First-principles data

Formula  Space group  System  Functional  Remark  Result  experimental value
MgGeP2O8  C2/m  +2% uniaxial strain along [001]  DFT-PBEsol  -  volume 10.7 Å³ per atom  -
KO2Cl  C2/c  -  GAM  -  theoretical band gap 2.83 eV  -
Mg4TeSe3  Pm-3m  -  DFT-PBEsol  -  lowest optical phonon at the zone centre (negative if imaginary) 51.52 cm⁻¹  -
Sr3PbO4  Amm2  -  SevenNet-0 (machine-learned potential)  -  volume 18.1 Å³ per atom  -
La2AgSi  Fm-3m  -  PET-OMAD-S (machine-learned potential)  -  bulk modulus 63 GPa  -
zinc(II) oxide  -  ε_biax = +2.4% in the (10-10) plane  hybrid DFT (HSE06)  doubtful  energy relative to the unstrained cell 8.736 meV/atom  -
In2Ga2PAs3  P3m1  +3.6% uniaxial strain parallel to [0001]  vdW-DF2  -  energy relative to the unstrained cell 9.814 meV/atom; uniaxial stress, positive in tension 2.952 GPa  -
MgY2ScO  P4/mmm  -  SevenNet-0 (machine-learned potential)  -  lowest optical phonon at the zone centre (negative if imaginary) 107.2 cm⁻¹  -
δ-tungsten mononitride  P-6m2  -  DFT (LDA)  -  density of states within about 0.4 eV of the Fermi level 0.503 states/eV per atom  -
niobium phosphide  Pnma  -  DFT-PBEsol  -  volume 15.9 Å³ per atom  -
RbKTl2Br4  P2/m  -  mBEEF  doubtful  hole mass (harmonic mean over directions) 1.388 m_e  -
Hf2ZnN  R-3m  ε_biax = +2.4% in the (0001) plane  DFT (r2SCAN)  -  lattice constant a 3.292 Å; lattice constant c 20.24 Å; density 11.44 g/cm³; mean distance to the nearest neighbour 2.412 Å; shortest distance from N to its first shell of neighbours 2.260 Å; longest distance from N to its first shell of neighbours 2.260 Å  -
BaSiCl6  Fm-3m  -  PET-MAD-S 1.6+D3(BJ) (machine-learned potential)  -  shear modulus (Hill average) 8.89 GPa; Young's modulus (Hill average) 24.01 GPa; elastic constant C11 68.01 GPa; elastic constant C12 5.93 GPa; elastic constant C44 2.46 GPa; highest zone-centre vibration of the computed cell 389.6 cm⁻¹  -
W6RhNi  Pm-3  -  DFT (r2SCAN)  -  energy of formation 0.14 eV per atom  -
Cu2In2TeS3  C2  -  DFT-PBEsol  -  density 5.301 g/cm³; mean distance to the nearest neighbour 2.371 Å; lattice constant a 12.68 Å; lattice constant b 5.670 Å; lattice constant c 5.636 Å; β of the conventional cell 116.2 °  -
Y4N2Br5Cl  Cm  -  DFT-PBEsol  -  mean electron mass 1.21 electron masses  -
Y6As2PSb3  C2/m  -  DFT-PBEsol  without LO-TO splitting  top optical phonon 257 cm⁻¹  -
ScCo3B2  P6/mmm  -  hybrid DFT (HSE06)  -  volume 9.9 Å³ per atom  volume = 10.23 Å³/atom (diffraction)
In2GaAlSb4  P3m1  -  DFT (LDA)  doubtful: it includes the strain energy of another functional's geometry  energy of formation -0.09 eV per atom  -
Zr3Pd4BiAs3  I222  -  DFT-PBEsol  doubtful  hole mass (harmonic mean over directions) 0.564 m_e  -
LiLa2AgO2Se2  P-4m2  -  HSE06+BSE  -  refractive index at 589 nm with excitons 2.692  -
ScTaC2  R-3m  -  HSE12  -  volume 11.6 Å³ per atom  -
ordered Sc0.875Al0.125N  I4/mmm  -  DFT (r2SCAN)  -  hole mass (harmonic mean over directions) 0.360 m_e  -
InSbS3  Cmc21  on the lattice of InAsS3  MACE-MPA-0+D3(BJ) (machine-learned potential)  -  lowest optical phonon at the zone centre (negative if imaginary) 34.32 cm⁻¹  -